Simulation summary

We ran SevenNet-0 (machine-learned potential) on ordered MgSn0.5Si0.5O3 (R3, No. 146) and found that its C44 is 62.37 GPa.
When rock-salt TiN (Fm-3m) is calculated with DFT-LDA, the C44 is 178.2 GPa, the νH is 0.230, the longitudinal wave velocity of the polycrystalline aggregate is 10.43 km/s, the vt (polycrystal) is 6.177 km/s and the θD from the mean sound velocity is 974.2 K. In experiments on it, the C44 is 163 GPa (cubic), the Poisson's ratio is 0.22, the longitudinal speed of sound is 9.4 km/s (Brillouin scattering), the transverse speed of sound is 5.72 km/s (Brillouin scattering) and the Debye temperature is 650 K.
When PdPtNa4 (R-3m, No. 166) is calculated with DFT (PBEsol) (remark: doubtful), the C44 is 10.00 GPa, the νH is 0.321, the longitudinal wave velocity of the polycrystalline aggregate is 2.857 km/s, the vt (polycrystal) is 1.466 km/s and the θD from the mean sound velocity is 165.6 K.
When TiIn2CoN4 (P-6m2, No. 187) is calculated with PET-OMat-S (machine-learned potential), the C44 is 27.96 GPa, the νH is 0.390, the longitudinal wave velocity of the polycrystalline aggregate is 5.389 km/s, the vt (polycrystal) is 2.292 km/s and the θD from the mean sound velocity is 324.4 K.
When PdFePtNi9 (P4mm) is calculated with MACE-MPA-0 (machine-learned potential), the C44 is 125.1 GPa.
When AlB2-type titanium diboride is calculated with PET-OMat-S (machine-learned potential), the C44 is 246.5 GPa, the νH is 0.126, the longitudinal wave velocity of the polycrystalline aggregate is 11.34 km/s, the vt (polycrystal) is 7.420 km/s and the θD from the mean sound velocity is 1183 K. Experiment gives it a C44 of 262.6 GPa (single crystal, 300 K), a Poisson's ratio of 0.111 (single crystal, 300 K, rectangular parallelepiped resonance), a longitudinal speed of sound of 11.3 km/s (ceramic, ultrasonic velocity), a transverse speed of sound of 7.32 km/s (ceramic, density 4.48 g/cm3) and a Debye temperature of 807 K (calorimetric, low temperature, acoustic modes only convention, low-temperature heat capacity).
When RuTi (Pm-3m, No. 221) (at the lattice parameters of ZrRu) is calculated with r2SCAN meta-GGA, the C44 is 49.15 GPa, the νH is 0.204, the longitudinal wave velocity of the polycrystalline aggregate is 5.108 km/s, the vt (polycrystal) is 3.116 km/s and the θD from the mean sound velocity is 395.8 K.
When ordered Mg2Ge0.5Si0.5O4 (P3m1, No. 156) is calculated with SevenNet-l3i5 (machine-learned potential), the C44 is 64.58 GPa, the νH is 0.273, the longitudinal wave velocity of the polycrystalline aggregate is 7.414 km/s, the vt (polycrystal) is 4.146 km/s and the θD from the mean sound velocity is 616.2 K.
When TiSi2C3 (P3m1) is calculated with PET-OMat-S (machine-learned potential), the C44 is 50.95 GPa.
We ran DFT (PBE) on bcc vanadium metal and found that its C44 is 23.97 GPa. Measurements on it find a C44 of 43 GPa (bcc, single crystal, 300 K, adiabatic).
We ran DFT (PBE) on AlGa2SbAs2 (P3m1, No. 156) and found that its C44 is 30.58 GPa.
We ran SevenNet-l3i5+D3(BJ) (machine-learned potential) on ordered InTe0.25Se0.25S0.5 (P3m1, No. 156) and found that its C44 is 6.41 GPa.
We ran PET-OMat-S (machine-learned potential) on Co3BeO4 (I-42m, No. 121) (remark: not the ground state) and found that its C44 is 83.02 GPa, its νH is 0.318, its longitudinal wave velocity of the polycrystalline aggregate is 6.599 km/s, its vt (polycrystal) is 3.409 km/s and its θD from the mean sound velocity is 515.6 K.
When ordered Sc0.5Al0.5N (P3m1, No. 156) is calculated with MACE-MPA-0 (machine-learned potential), the C44 is 50.17 GPa, the νH is 0.340, the longitudinal wave velocity of the polycrystalline aggregate is 8.487 km/s, the vt (polycrystal) is 4.176 km/s and the θD from the mean sound velocity is 601.6 K.
We ran GFN1-xTB (tight binding) on Al3PAs2 (I-4m2, No. 119) and found that its C44 is 41.22 GPa, its νH is 0.301, its HV (empirical estimate) is 4.717 GPa, its longitudinal wave velocity of the polycrystalline aggregate is 5.713 km/s, its vt (polycrystal) is 3.047 km/s and its θD from the mean sound velocity is 364.3 K.
When Fe (Fm-3m) is calculated with DFT-LDA (remark: doubtful), the C44 is 289.1 GPa, the νH is 0.251, the longitudinal wave velocity of the polycrystalline aggregate is 8.059 km/s, the vt (polycrystal) is 4.644 km/s and the θD from the mean sound velocity is 720.7 K. In experiments on Fe (Im-3m), the longitudinal speed of sound is 5957 m/s (293 K, soft iron) and the Debye temperature is 467 K (bulk Fe, approximate value). In experiments on Fe (phase not stated), the Poisson's ratio is 0.285 (80 K) and the transverse speed of sound is 3240 m/s (Armco iron (commercially pure)).
We ran DFT (PBE) on cubic titanium monocarbide and found that its C44 is 169.9 GPa, its νH is 0.212, its longitudinal wave velocity of the polycrystalline aggregate is 10.08 km/s, its vt (polycrystal) is 6.093 km/s and its θD from the mean sound velocity is 924.9 K. Experimentally, it has a C44 of 175 GPa (NaCl structure), a Poisson's ratio of 0.182 (rock salt), a longitudinal speed of sound of 10.12 km/s (ceramic, ultrasonic pulse-echo), a transverse speed of sound of 6.1 km/s (ceramic, 96% dense, pulse-echo ultrasonic) and a Debye temperature of 935 K (300 K).
We ran PET-OMat-S (machine-learned potential) on TiSiC2 (P6_3mc, No. 186) and found that its C44 is 41.78 GPa, its νH is 0.310, its longitudinal wave velocity of the polycrystalline aggregate is 8.860 km/s, its vt (polycrystal) is 4.645 km/s and its θD from the mean sound velocity is 677.0 K.
We ran PET-OMat-S (machine-learned potential) on TaNbMo2Co12 (P-6m2) and found that its C44 is 102.9 GPa, its νH is 0.284, its longitudinal wave velocity of the polycrystalline aggregate is 6.055 km/s, its vt (polycrystal) is 3.328 km/s and its θD from the mean sound velocity is 485.9 K.
When CuFe (R-3m, No. 166) is calculated with EAM (force field), the C44 is 31.12 GPa.
When Sc (Fm-3m) is calculated with DFT (PBE), the C44 is 31.52 GPa, the νH is 0.308, the longitudinal wave velocity of the polycrystalline aggregate is 5.182 km/s, the vt (polycrystal) is 2.731 km/s and the θD from the mean sound velocity is 312.4 K. As measured, Sc (P63/mmc) has a longitudinal speed of sound of 5.57 km/s (polycrystal, transducer transit time), a transverse speed of sound of 3.07 km/s and a Debye temperature of 345.3 K. As measured, Sc (α, P63/mmc) has a Poisson's ratio of 0.279.
When Pb3STe2 (I4/mmm, No. 139) is calculated with MACE-MPA-0 (machine-learned potential), the C44 is 12.22 GPa, the νH is 0.281, the longitudinal wave velocity of the polycrystalline aggregate is 2.903 km/s, the vt (polycrystal) is 1.603 km/s and the θD from the mean sound velocity is 166.1 K.
When MoTi2CN2 (P3m1, No. 156) is calculated with PET-MAD-S 1.6 (machine-learned potential), the C44 is 147.9 GPa, the νH is 0.296, the longitudinal wave velocity of the polycrystalline aggregate is 8.224 km/s, the vt (polycrystal) is 4.424 km/s and the θD from the mean sound velocity is 684.5 K.
When ordered Ta0.5Nb0.5C (P-6, No. 174) is calculated with PET-OMat-S (machine-learned potential), the C44 is 132.0 GPa.